{"formula": "YSc₂In₂N₅", "sg": "R-3m", "xc": "MACE-MPA-0 (machine-learned potential)", "average volume per atom [Å³ per atom]": 13}
{"formula": "In₄O₃", "sg": "P2₁/m", "xc": "PBE+D3(BJ)", "average volume per atom [Å³ per atom]": 17}
{"formula": "FeBrI", "sg": "R3m", "xc": "rev-vdW-DF2", "average volume per atom [Å³ per atom]": 27}
{"formula": "Cu", "experiment": "volume = 11.58 Å³/atom (diffraction)", "xc": "PET-OMat-S (machine-learned potential)", "average volume per atom [Å³ per atom]": 12}
{"formula": "fluorite TiO₂", "experiment": "TiO2 (P42/mnm): volume = 10.39 Å³/atom (diffraction)", "xc": "PET-MAD-S 1.6 (machine-learned potential)", "average volume per atom [Å³ per atom]": 9}
{"formula": "VSi", "sg": "Cmmm", "xc": "DFT-PBEsol", "average volume per atom [Å³ per atom]": 13}
{"formula": "Sn₃GeO₈", "sg": "P2", "xc": "DFT-PBEsol", "average volume per atom [Å³ per atom]": 11}
{"formula": "TiMoN2", "sg": "P-6m2", "xc": "PET-MAD-S 1.6 (machine-learned potential)", "average volume per atom [Å³ per atom]": 10}
{"formula": "Au₂CuClBr₂", "sg": "P3m1", "xc": "DFT (LDA)", "average volume per atom [Å³ per atom]": 19}
{"formula": "half-Heusler DyPtBi", "case": "(001) in-plane biaxial strain of +3.6%", "xc": "DFT-PBEsol", "average volume per atom [Å³ per atom]": 26}
{"formula": "NbSiC₂", "sg": "P3m1", "case": "8 GPa", "xc": "DFT-PBEsol", "average volume per atom [Å³ per atom]": 12}
{"formula": "GeBi2Se2Te2", "sg": "Imm2", "case": "at 2 GPa", "xc": "PET-MAD-S 1.6 (machine-learned potential)", "average volume per atom [Å³ per atom]": 30}
{"formula": "sanmartinite (ZnWO₄)", "case": "uniaxial strain ∥ [010]: -1%", "experiment": "unstrained ZnWO4 (P2/c): volume = 11.03 Å³/atom (diffraction)", "xc": "DFT-PBE", "average volume per atom [Å³ per atom]": 11}
{"formula": "BaMgSe2", "sg": "R-3m", "xc": "DFT-PBEsol", "average volume per atom [Å³ per atom]": 27}
{"formula": "SnSSe", "sg": "P6₃mc", "xc": "vdW-DF-cx", "average volume per atom [Å³ per atom]": 24}
{"formula": "PtSn4", "sg": "Ccce", "experiment": "volume = 23.39 Å³/atom (diffraction)", "xc": "rev-vdW-DF2", "average volume per atom [Å³ per atom]": 24}
{"formula": "Ruddlesden–Popper Li₂La₂Ti₃O₁₀", "case": "(110) in-plane biaxial strain of +1.5%", "xc": "PET-OMat-S+D3(BJ) (machine-learned potential)", "average volume per atom [Å³ per atom]": 12}
{"formula": "Ga₃ScO₆", "sg": "R-3", "xc": "MACE-MPA-0+D3(BJ) (machine-learned potential)", "average volume per atom [Å³ per atom]": 10}
{"formula": "YGe2NbO8", "sg": "I-4", "xc": "MACE-MPA-0 (machine-learned potential)", "average volume per atom [Å³ per atom]": 11}
{"formula": "Cd2SnGeAs4", "sg": "P1", "xc": "DFT (LDA)", "average volume per atom [Å³ per atom]": 26}
{"formula": "NiCu", "sg": "P-6m2", "xc": "MEAM (force field)", "average volume per atom [Å³ per atom]": 11}
{"formula": "YRe2SiC", "sg": "Cmcm", "case": "+1.5% uniaxial strain along [001]", "xc": "SevenNet-0 (machine-learned potential)", "average volume per atom [Å³ per atom]": 16}
{"formula": "TaVN₂", "sg": "Pmm2", "case": "uniaxial strain ∥ [100]: -3%", "xc": "DFT-PBE", "average volume per atom [Å³ per atom]": 10}
{"formula": "BiTaF8", "sg": "Cmmm", "case": "at 1.5 GPa", "xc": "MACE-MPA-0+D3(BJ) (machine-learned potential)", "average volume per atom [Å³ per atom]": 14}
{"formula": "HfGeO₄", "sg": "I-4m2", "experiment": "HfGeO4 (I41/a): volume = 10.34 Å³/atom (diffraction)", "xc": "DFT-PBEsol", "average volume per atom [Å³ per atom]": 12}
{"formula": "BaCu₂SnSe₄", "sg": "Ama2", "case": "(001) in-plane biaxial strain of -1%", "experiment": "unstrained BaCu2SnSe4 (Ama2): volume = 26.37 Å³/atom (298 K, diffraction)", "xc": "DFT-PBE", "average volume per atom [Å³ per atom]": 27}
{"formula": "MgZnCu", "sg": "Imma", "case": "uniaxial strain ∥ [100]: +1.2%", "xc": "DFT-PBE", "average volume per atom [Å³ per atom]": 16}
{"formula": "β-Zn2V2O7", "sg": "C2/m", "case": "at 6 GPa", "experiment": "Zn2V2O7 (C2/m) at ambient pressure: volume = 12.71 Å³/atom (diffraction)", "xc": "DFT-PBE", "average volume per atom [Å³ per atom]": 12}
{"formula": "TiNbO4", "sg": "Cmmm", "xc": "PET-OMat-S (machine-learned potential)", "average volume per atom [Å³ per atom]": 12}
{"formula": "Li₃Al₂Bi₂", "sg": "C2/m", "case": "(100) in-plane biaxial strain of -0.8%", "xc": "DFT-PBEsol", "average volume per atom [Å³ per atom]": 23}
{"formula": "hexagonal BaTiO3", "sg": "P63/mmc", "experiment": "volume = 13.21 Å³/atom (296 K, diffraction)", "xc": "DFT-r2SCAN", "average volume per atom [Å³ per atom]": 13}
{"formula": "Li4Ti5Fe3O16", "sg": "Cm", "xc": "PBE+U", "average volume per atom [Å³ per atom]": 11}